Task: estimate the PET-OMat-S (machine-learned potential) result for CaTiB4C4 in P4/m.
Answer: bulk modulus 162 GPa

Q: What does MACE-MPA-0 (machine-learned potential) give for ZnTiCo6C2 in P4/mmm?
A: The bulk modulus is 212 GPa.

Q: What does AM05 give for rock salt ScN?
A: The bulk modulus is 212 GPa.
Experimentally, ScN (Fm-3m) has a bulk modulus of 221 GPa (powder, synchrotron XRD in a diamond anvil cell to 53.9 GPa).

Task: estimate the DFT (LDA) result for TaP in I41md.
Answer: bulk modulus 227 GPa
In the lab, it shows a bulk modulus of 225 GPa (synchrotron XRD in a diamond anvil cell).

Q: What does PET-OMat-S (machine-learned potential) give for ZrMnNi2 in Amm2?
A: The bulk modulus is 126 GPa.

Q: What does PET-OMat-S (machine-learned potential) give for Cs2PbGeCl6 in P4/mmm?
A: The bulk modulus is 23 GPa.

Q: What does PET-MAD-S 1.6 (machine-learned potential) give for TiWCN in R3m?
A: The bulk modulus is 262 GPa.

Q: What does DFT (r2SCAN) give for Pt in Fm-3m?
A: The bulk modulus is 272 GPa.
As measured, it has a bulk modulus of 277 GPa (equation of state from compression to 100 GPa).

Q: What does DFT-PBE give for TiZrC2 in P4/mmm (cell parameters taken from TiTaC2)?
A: The bulk modulus is 321 GPa.

Task: estimate the rev-vdW-DF2 result for GeSiC2 in P-6m2.
Answer: bulk modulus 85 GPa

Task: estimate the MACE-MPA-0 (machine-learned potential) result for Al5BSb6 in P3m1.
Answer: bulk modulus 58 GPa

Q: What does EAM (force field) give for PtCu2Al in R-3m (remark: doubtful: it relaxed to a cell whose proportions differ from the given one's by over 8%)?
A: The bulk modulus is 113 GPa.

Q: What does EAM (force field) give for PtCu4 in Immm (remark: doubtful: it relaxed to a cell whose proportions differ from the given one's by over 8%)?
A: The bulk modulus is 142 GPa.

Q: What does DFT-PBE give for Cu2InAlO4 in P-3m1 (cell parameters taken from Cu2InGaO4)?
A: The bulk modulus is 113 GPa.

Q: What does DFT-PBE give for RuSb4 in P21/c?
A: The bulk modulus is 79 GPa.

Q: What does PBE+D3(BJ) give for LuOBiS2 in P4/nmm?
A: The bulk modulus is 73 GPa.

Q: What does DFT-PBE give for W in Im-3m?
A: The bulk modulus is 311 GPa.
Measurements on it find a bulk modulus of 314 GPa (bcc).

Task: estimate the DFT-PBEsol result for AgHF2 in R-3m.
Answer: bulk modulus 46 GPa

Task: estimate the GFN1-xTB (tight binding) result for SnSi7 in P-43m (on the lattice of GeSi7).
Answer: bulk modulus 100 GPa

Task: estimate the DFT-PBEsol result for BaSrZr2O6 in Pmm2.
Answer: bulk modulus 154 GPa

Task: estimate the DFT-PBE result for ZrSiO4 in F-43m.
Answer: bulk modulus 103 GPa
Experiment gives ZrSiO4 (I41/amd) a bulk modulus of 229.3 GPa (single crystal, 295 K, Voigt-Reuss-Hill average of measured adiabatic elastic constants).

Q: What does DFT-PBEsol give for L12 TiZn3 in Pm-3m?
A: The bulk modulus is 115 GPa.

Task: estimate the PET-OMat-S (machine-learned potential) result for Cd3Zn3P4 in P-43m.
Answer: bulk modulus 56 GPa

Task: estimate the DFT-PBEsol result for Al2PAs in R3m.
Answer: bulk modulus 79 GPa